{"compound": "FeO", "space_group": "I-4m2", "system": "double counting: following, bands: pbesol, kelvin: 600, wavelength: 633", "method": "PBEsol+DMFT at 600 K with no U on the anions, paramagnetic, from the conductivity under 0.5 eV", "remark": "as a metal, which may be false", "DMFT plasma frequency from the optical conductivity below 0.5 eV [eV]": 1.07}
{"compound": "barium lanthanum tantalum oxide Ba2LaTaO6", "space_group": "P2_1/c", "method": "HSE", "cell volume per atom [Å3/atom]": 16}
{"compound": "KSr2Ca2Pt4Zn2P6", "space_group": "P-3m1", "method": "r²SCAN", "mass per unit volume [g/cm^3]": 6.42, "formation energy ΔE_cp relative to the most competing phases [meV atom⁻¹]": 52, "cohesive energy [eV per atom]": 4.22, "DOS(E_F) [per eV per atom]": 0.40}
{"compound": "Ba2HfNbO5N", "space_group": "P4mm", "system": "gap: G0W0", "method": "G₀W₀@r2SCAN", "theoretical lowest direct QP bandgap (G0W0, before subtracting the exciton binding energy) [eV]": 3.26}
{"compound": "Al (aluminum)", "space_group": "I-43m", "system": "spin-restricted", "method": "r²SCAN", "mass per unit volume [g/cm^3]": 2.74, "cohesive energy [eV per atom]": 3.53, "DOS(E_F) [per eV per atom]": 0.35, "experiment": "Al (Fm-3m): density 2.6989 g/cm³ (293 K, 99.996% purity); Al (fcc, Fm-3m): cohesive energy 3.36 eV per atom"}
{"compound": "ZnCN2 (zinc cyanamide)", "space_group": "P4_2/mmc", "method": "DD-r2SCANH with spin-orbit coupling", "theoretical VBM–CBM gap [eV]": 4.7, "experiment": "ZnCN2 (I-42d): band gap 4.32 eV (indirect gap)"}
{"compound": "LaInBiSb", "space_group": "P21/m", "system": "(11-1) surface", "method": "r2SCAN+rVV10", "remark": "perhaps lowered by a distortion", "γ_surf [J/m^2]": 0.8}
{"compound": "wolframite-type indium vanadate", "method": "G₀W₀@r2SCAN", "theoretical E_g (G0W0, target gap for shifting the spectrum) [eV]": 3.09, "theoretical fundamental band gap from G₀W₀ [eV]": 3.09}
{"compound": "CsRbAgIn3Te6", "space_group": "C2/c", "method": "r²SCAN", "mass per unit volume [g/cm^3]": 4.94, "formation energy ΔE_cp relative to the most competing phases [meV atom⁻¹]": 1, "cohesive energy [eV per atom]": 2.83}
{"compound": "Zn2SiO4 (zinc silicate)", "space_group": "I-42m", "method": "r²SCAN", "mass per unit volume [g/cm^3]": 4.31, "formation energy ΔE_cp relative to the most competing phases [meV atom⁻¹]": 30, "cohesive energy [eV per atom]": 4.94, "experiment": "Zn2SiO4 (willemite, R-3): density 4 g/cm³ (specific gravity)"}
{"compound": "(121)-oriented AgGaGeSiP4 surface", "space_group": "I-4", "method": "r2SCAN+rVV10", "γ_surf [J/m^2]": 1.0}
{"compound": "lithium platinum silicide Li2PtSi3", "space_group": "P6_3/mmc", "system": "(10-12) surface plane", "method": "r²SCAN", "vacuum work function [eV]": 4.0}
{"compound": "Fe23O25", "space_group": "P-1", "method": "r2SCAN+U", "mass per unit volume [g/cm^3]": 5.63, "formation energy ΔE_cp relative to the most competing phases [meV atom⁻¹]": 46, "experiment": "Fe0.92O (alloy, wustite, NaCl type, Fm-3m): density 5.624 g/cm³"}
{"compound": "W7N", "space_group": "C2/m", "method": "r²SCAN", "bulk modulus B_0 [GPa]": 332}
{"compound": "TaBP2O9", "space_group": "P2/c", "system": "(110) surface", "method": "r²SCAN", "IP [eV]": 9.1}
{"compound": "RhAgP8", "space_group": "P-1", "method": "a learned potential, on a structure that the potential relaxed and DFT didn't", "mean atomic volume of the structure optimised with a machine-learned potential and not with DFT [Å3/atom]": 16.89, "ΔE_f with both energy and relaxation from an ML potential instead of DFT [eV per atom]": -0.181, "ΔE_MLIP vs. competing phases (MLIP-relaxed, not DFT-relaxed) [meV atom⁻¹]": 85}
{"compound": "barium magnesium bismuth antimonide Ba3Mg6Bi5Sb", "space_group": "P-3m1", "method": "r²SCAN", "cell volume per atom [Å3/atom]": 34}
{"compound": "LuBO3 (lutetium borate)", "space_group": "C2/c", "system": "temperature: 300", "method": "r²SCAN", "Tr(κ_L)/3 of the isotopically pure material at room temperature (BTE, r2SCAN functional) [W/m-K]": 4.28, "r2SCAN BTE 4ph share of heat-carrying phonon scattering at room temperature [%]": 7.0, "mean free path above which phonons carry half of the heat at room temperature (Boltzmann transport, r²SCAN) [nm]": 88.7}
{"compound": "strontium lead oxide SrPbO2", "space_group": "P2_1/m", "method": "r2SCAN+rVV10", "ΔH_f [eV per atom]": -2.1}
{"compound": "LiSr2ScB4O10", "space_group": "P2_1/c", "method": "HSE06, on the structure from r2SCAN, of the electrons alone, at long wavelengths", "birefringence at the HSE06 level": 0.094, "refractive index n (HSE06)": 1.699}
{"compound": "GaSe", "space_group": "I4/mcm", "method": "r2SCANh", "theoretical VBM–CBM gap [eV]": 0.7, "experiment": "GaSe (phase not stated): band gap 2.05 eV (298 K)"}
{"compound": "vanadium technetium silicide VTc4Si3", "space_group": "I4/mcm", "system": "(101) surface plane", "method": "r²SCAN", "vacuum work function [eV]": 4.7}
{"compound": "LiGa2Al4SnAs7", "space_group": "P3m1", "method": "r²SCAN", "cell volume per atom [Å3/atom]": 23}
{"compound": "VMoO5", "space_group": "P4/n", "method": "r2SCAN+U+rVV10", "mass per unit volume [g/cm^3]": 4.25, "formation energy ΔE_cp relative to the most competing phases [meV atom⁻¹]": 21}